Calculated properties

| compound | symmetry | system | method | remark | top zone-centre optical mode [cm-1] | measured |
|---|---|---|---|---|---|---|
| Ba3Fe2PbO9 | P-3m1 | - | DFT-r2SCAN | not the ground state; without LO-TO splitting | 631 | - |
| cubic HfRuRhGa | No. 216 | - | DFT-HSE06 | without LO-TO splitting | 222 | - |
| monoclinic Ba$_2$Ag$_2$S$_2$Se | No. 12 | - | DFT-HSE06 | without LO-TO splitting | 234 | - |
| GeBiTe2Se | C2 | -1% biaxial strain in the (001) plane | rVV10 | without LO-TO splitting | 272 | - |
| orthorhombic Hf$_3$TaNi$_2$ | No. 42 | - | SevenNet-0 (machine-learned potential) | without LO-TO splitting | 206 | - |
| cubic Cs$_2$TiTeO$_6$ | No. 225 | - | MACE-MPA-0 (machine-learned potential) | without LO-TO splitting | 531 | - |
| In2S3 | R-3c | - | WC | without LO-TO splitting | 338 | In2S3 (beta, I41/amd): highest zone-centre phonon = 368 cm⁻¹ (300 K, Raman) |
| rhombohedral Cd$_3$Mg$_4$S$_6$Se | No. 160 | - | PET-MAD-S 1.6 (machine-learned potential) | without LO-TO splitting | 397 | - |